germanium monotelluride (GeTe), atomically thin sheet by rev-vdW-DF2 -> ionization energy 4.4 eV
KTaO3 (space group Pm-3m) by LDA (remark: doubtful) -> orientationally averaged effective hole mass (harmonic average) 1.396 m_e
SnTi3O8 (space group Cmmm) by SevenNet-l3i5 (machine-learned potential) -> volume per atom 11 Å^3/atom
MnZrAs (space group Pnma, No. 62) by PBE -> magnetic moment per atom 0.7 μB per atom
ScGaInAlO6 (space group Cm), +1.6% uniaxial strain along [010] by PBEsol -> volume per atom 12 Å^3/atom
SnSiO4 (space group R-3m, No. 166), at the lattice parameters of GeSiO4 by HSE06@PBE -> theoretical energy band gap 5.9 eV
Fe2Zr2AsI (space group R3m, No. 160) by PBE -> volume per atom 18 Å^3/atom
zinc-blende cadmium(II) sulfide (space group F-43m, No. 216) by SevenNet-l3i5 (machine-learned potential) -> volume per atom 26 Å^3/atom [lab value: volume = 24.81 Å³/atom (diffraction)]
ZrTiCaPbO6 (space group F-43m, No. 216) by r2SCAN -> ΔHf -3.0 eV atom⁻¹
Ca2STe (space group P-6m2) by PBEsol (remark: without LO-TO splitting) -> maximum zone-center phonon frequency (no LO-TO splitting) 249 cm-1
Ag2CuTeS3I (space group Cm, No. 8) by PBE (remark: without LO-TO splitting) -> maximum zone-center phonon frequency (no LO-TO splitting) 314 cm-1
lanthanum hexaboride (LaB6) (space group Pm-3m, No. 221), at 6 gigapascals by WC -> average DOS within approximately ±0.2 eV of the Fermi level 0.124 states/eV per atom
ZnCd2Te3 (space group I-4m2, No. 119), uniaxial strain ε = -2% along [001] by bond-order (force field) -> volume per atom 32 Å^3/atom
MnBN2 (space group P-6m2, No. 187) by r2SCAN+rVV10 -> density of states at the Fermi level 0.164 states/eV per atom, average vF 0.820 10⁵ m/s
BiKO2 (space group R-3m, No. 166), at 5 gigapascals by PBEsol -> volume per atom 16 Å^3/atom [lab value: BiKO2 (C2/c) at ambient pressure: volume = 18.92 Å³/atom (diffraction)]
AlGaN2 (space group P3m1, No. 156), (0001) plane strained biaxially by -3% by SevenNet-0 (machine-learned potential) -> E_strain 27.88 meV/atom, ⟨σ∥⟩ (tension positive) -13.99 GPa
InAlP2 (space group P4/mmm, No. 123) by rVV10 -> theoretical energy band gap 0.0 eV [lab value: Al0.5In0.5P (alloy, F-43m): smallest direct gap = 2.61 eV (film, 6e+17 carriers per cm³, p-type cladding layer in laser structure, photoreflectance)]
AlInPAs (space group Pmm2, No. 25), (001) biaxial strain, ε∥ = +2.4%, ε⊥ = 0 by revPBE -> theoretical smallest direct gap 0.721 eV
cesium platinide (Cs2Pt) (space group P6_3/mmc, No. 194) by PBE -> theoretical energy band gap 1.7 eV
Ga2SbI (space group P3m1, No. 156) by r2SCAN (remark: doubtful) -> average DOS within approximately ±0.4 eV of the Fermi level 0.264 states/eV per atom
scandium(III) oxide (Sc2O3) (space group R-3c, No. 167) by PBE -> volume per atom 12 Å^3/atom [lab value: Sc2O3 (Ia-3): volume = 11.96 Å³/atom (diffraction)]
SnSi7C8 (space group Cm, No. 8) by PBE0@PBE -> theoretical smallest direct gap 3.249 eV
Nb8CN7 (space group C2/m, No. 12) by r2SCAN -> average DOS within approximately ±0.4 eV of the Fermi level 0.266 states/eV per atom
Sn2GeSiO8 (space group C2/m) by r2SCAN -> theoretical energy band gap 2.5 eV